{"compound": "Cd2ZnTeO6", "space_group": "P-1", "method": "r2SCAN+rVV10", "hole effective mass in the heaviest direction [mₑ]": 30.07, "vertical energy spacing from the valence band edge to the next band below [eV]": 0.42, "smallest vertical gap to the next band up among states near the conduction band edge [eV]": 3.01, "smallest separation ΔE_min to the next band for near-edge hole states [eV]": 0.14, "splitting between the spin-up and spin-down conduction band minima [eV]": 0.00, "splitting between the spin-up and spin-down valence band maxima [eV]": 0.00}
{"compound": "NdCo2Ru2B4", "space_group": "P-4", "method": "r2SCAN+rVV10", "density [g/cm³]": 8.17, "energy above the lowest-energy combination of other phases [meV/atom]": 10, "Fermi-level density of states [per eV per atom]": 0.32}
{"compound": "K2PdTe2", "space_group": "Immm", "method": "r2SCAN+rVV10", "atomic volume [Å³ per atom]": 31.9}
{"compound": "MgPdBe4", "space_group": "F-43m", "method": "r2SCAN+rVV10", "heat of formation [eV/atom]": -0.32}
{"compound": "K2Sb2B2O7", "space_group": "P-3m1", "system": "start: PBE", "method": "G₀W₀@PBE", "min. direct QP gap from one-shot GW starting from PBE [eV]": 4.97, "smallest direct quasiparticle gap minus fundamental quasiparticle gap from one-shot GW on PBE [eV]": 0.44}
{"compound": "Sb2O3", "space_group": "Pmn2_1", "method": "HSE06", "calculated minimum direct band gap [eV]": 3.82, "expt.": "Sb2O3 (Pccn): band gap 3.32 eV (powder, UV-Vis diffuse reflectance)"}
{"compound": "PtGeSe", "space_group": "Pca2_1", "method": "HSE06", "calculated band gap [eV]": 0.92}
{"compound": "CaMg4Sn2Ge", "space_group": "P4/mmm", "method": "r²SCAN", "frequency of the highest optical mode at q = 0 neglecting LO–TO splitting [cm⁻¹]": 286, "frequency of the lowest-lying optical mode [cm⁻¹]": 33, "Ca vibrational wavenumber (in phase with its own images) [cm⁻¹]": 98}
{"compound": "LiSr2CuH6", "space_group": "I4/mmm", "system": "no spin", "method": "r2SCAN+rVV10", "calculated minimum direct band gap [eV]": 0.84}
{"compound": "NbSe2Br2", "space_group": "C2/m", "method": "vdW-DF-cx", "density [g/cm³]": 5.40, "energy above the lowest-energy combination of other phases [meV/atom]": -14}
{"compound": "Ba3NbSb2NTe", "space_group": "Pnma", "system": "gap: HSE06, wavelength: 589, thickness: 100", "method": "an independent-particle absorption spectrum (r2SCAN, shifted to HSE06's gap)", "calculated absorption onset offset E_onset − E_g [eV]": 0.05, "RI at 589 nm": 3.72, "Δn(589 nm)": 1.316}
{"compound": "Zr5Pb3As", "space_group": "P6_3/mcm", "method": "r²SCAN", "heat of formation [eV/atom]": -0.66}
{"compound": "Li5NbSi2O9·H2O", "space_group": "P1", "method": "HSE06", "calculated minimum direct band gap [eV]": 4.45}
{"compound": "Cu3Cd4Ga", "space_group": "I4/mcm", "method": "r²SCAN", "atomic volume [Å³ per atom]": 16.7}
{"compound": "Cu2InCrS4", "space_group": "Cm", "method": "HSE06", "electronic band gap at the HSE06 level [eV]": 1.55}
{"compound": "SrLaGaO4", "space_group": "I4mm", "method": "r²SCAN", "static ε_r": 26.6, "expt.": "SrLaGaO4 (I4/mmm): static permittivity 22"}
{"compound": "TlMo3S3", "space_group": "P6_3/m", "method": "r2SCAN+rVV10", "calculated band gap [eV]": 0.00}
{"compound": "CaBeGe", "space_group": "P-6m2", "method": "PBEsol", "ω_ln [meV]": 21.6, "λ_L (clean limit) [nm]": 64, "superconducting coherence length in the clean limit [nm]": 1265, "superconducting gap anisotropy on the Fermi surface [%]": 97, "product λ⟨ω²⟩ of EPC constant and mean square phonon frequency [meV²]": 443}
{"compound": "TiO(SeO4)", "space_group": "P2_1/c", "method": "HSE06", "calculated minimum direct band gap [eV]": 5.13}
{"compound": "dolomite-type CaSn(BO3)2", "method": "HSE06", "calculated minimum direct band gap [eV]": 6.24}
{"compound": "Sr3Nb6Si4O26", "space_group": "P31m", "method": "r²SCAN", "clamped-ion permittivity ε_∞ computed with the r2SCAN functional": 3.98}
{"compound": "ScZrPt2", "space_group": "Fm-3m", "method": "r²SCAN", "atomic volume [Å³ per atom]": 18.2}
{"compound": "CaY2Te4", "space_group": "P2/m", "method": "r2SCAN+rVV10", "density [g/cm³]": 5.04, "energy above the lowest-energy combination of other phases [meV/atom]": 13, "cohesive energy E_c [eV/atom]": 4.72}
{"compound": "CsSbO2", "space_group": "C2/c", "method": "r²SCAN", "clamped-ion permittivity ε_∞ computed with the r2SCAN functional": 3.36}
{"compound": "Ti3InC2", "space_group": "R3m", "method": "PBEsol", "minimum eigenvalue of the electron-phonon resistivity tensor ρ_e-ph at room temperature [micro-ohm cm]": 10.03, "electrical resistivity anisotropy ratio (max/min)": 4.28, "ρ_ph(77 K) from Ziman's resistivity formula [micro-ohm cm]": 1.14, "relative temperature coefficient of the electron-phonon resistivity, d(ln ρ)/dT, at room temperature [% per K]": 0.44, "Drude transport lifetime τ_tr at room temperature [fs]": 41.3, "DFT-PBEsol intraband plasma frequency [eV]": 2.96}
{"compound": "K2CdCl2F2", "space_group": "I4/mmm", "method": "r2SCAN, an upper bound", "energy gain from the polar distortion [meV/atom]": 0.0, "energy barrier for polarization reversal [meV/atom]": 0.0}
{"compound": "orthorhombic CaZrO3", "space_group": "Pnma", "method": "r²SCAN", "electron density-of-states effective mass [mₑ]": 0.95, "m*_e along the lightest axis [mₑ]": 0.82, "effective electron mass m_n* in the direction of largest mass [mₑ]": 1.27, "CB to CB+1 separation ΔE at the CBM k-point [eV]": 0.15, "density of states effective mass of holes m_dh [mₑ]": 3.94, "hole effective mass in the lightest direction [mₑ]": 1.37}
{"compound": "SrPt2Ge2", "space_group": "P4/nmm", "method": "r2SCAN+rVV10", "solar-weighted absorptance of a planar surface [%]": 35, "principal plasma energy ratio ħω_p,mid/ħω_p,max": 1, "mean absorption cross section per unit volume of a small sphere in water at wavelengths from 400 to 700 nm [μm² per μm³]": 29.9}
{"compound": "Ta3Sb2", "space_group": "R-3m", "method": "r²SCAN", "heat of formation [eV/atom]": -0.09}
{"compound": "ThPo2", "space_group": "Pnma", "method": "r²SCAN", "heat of formation [eV/atom]": -1.05}
{"compound": "KSbCl2F2", "space_group": "P2_1/m", "method": "r²SCAN", "heat of formation [eV/atom]": -2.10}
{"compound": "HgInGaS4", "space_group": "I-4", "method": "r2SCAN+rVV10", "magnetic moment [Bohr magnetons per atom]": 0.00}